Computed values

* cubic Li₃SbS₄ (P4̄3m, #215), +0.5% biaxial strain in the (001) plane: DFT (r2SCAN) computed band gap 1.62 eV
* tetragonal lithium strontium titanium oxide Li₂SrTiO₄ (I4̄2m, #121): PBEsol+D3(BJ) static dielectric constant 9.6
* hexagonal magnesium aluminum boride MgAlB₄ (P6/mmm, #191): MACE-MPA-0 (machine-learned potential) volume 8.8 Å³/atom
* Y2Si3Al3 (Pmmm): MACE-MPA-0 (machine-learned potential) shear modulus (Hill average) 43.86 GPa, Young's modulus (Hill average) 111.4 GPa, Poisson's ratio (Hill average) 0.270, longitudinal speed of sound in a polycrystal 5.998 km/s, transverse speed of sound in a polycrystal 3.367 km/s, elastic Debye temperature 422.5 K
* cubic intermetallic Ti₂CoPb (F4̄3m, #216): EAM (force field) longitudinal speed of sound in a polycrystal 4.194 km/s, transverse speed of sound in a polycrystal 1.323 km/s, elastic Debye temperature 166.6 K
* rhombohedral Ca₂OS (R3̄m, #166): DFT (r2SCAN) mean electron effective mass 0.49 m_e
* trigonal strontium lithium sulfide SrLi₂S₂ (P3̄m1, #164): vdW-DF3-opt2 (remark: without LO-TO splitting) highest zone-center phonon frequency 392 cm-1
* CaSnO3 (R-3), -2% uniaxial strain along [11-20]: hybrid DFT (HSE06) lattice constant c 15.40 Å, density 5.177 g/cm³, mean distance to the nearest neighbour 2.089 Å, shortest distance from Ca to its first shell of neighbours 2.276 Å, longest distance from Ca to its first shell of neighbours 2.490 Å, mean transverse strain 0.704 %; vs observed: unstrained CaSnO3 (R-3): a = 5.487, c = 15.287 Å (diffraction); unstrained CaSnO3 (perovskite type, Pnma): density 5.572 g/cm³ (X-ray cell volume)
* MgCu3In2 (P-3m1): MACE-MPA-0 (machine-learned potential) shear modulus (Hill average) 12.87 GPa, Young's modulus (Hill average) 36.53 GPa, elastic constant C11 111.5 GPa, elastic constant C12 68.49 GPa, elastic constant C13 47.56 GPa, elastic constant C33 125.1 GPa
* trigonal InSrGeH (P3m1, #156): DFT (PBEsol) mean electron effective mass 0.24 m_e
* Pb2CuO4 (I4/mmm): DFT (r2SCAN) density of states within about 0.2 eV of the Fermi level 0.381 states/eV per atom
* hexagonal hafnium silver tin nitride Hf₄AgSnN₂ (P6̄m2, #187): hybrid DFT (HSE06) density of states within about 0.2 eV of the Fermi level 0.303 states/eV per atom
* hexagonal AlTi₄C₂Se (P6̄m2, #187): AM05 formation energy -0.93 eV/atom
* hexagonal barium copper germanide BaCuGe (P6₃/mmc, #194): DFT-LDA density of states within about 0.2 eV of the Fermi level 0.705 states/eV per atom
* monoclinic potassium copper oxide K₅CuO₄ (C2/m, #12): PBEsol+U+D3(BJ) (remark: doubtful) hole mass (harmonic mean over directions) 3.260 m_e
* triclinic Sn₂Ba₄SeS₇ (P1, #1): hybrid DFT (HSE06) mean electron effective mass 0.46 m_e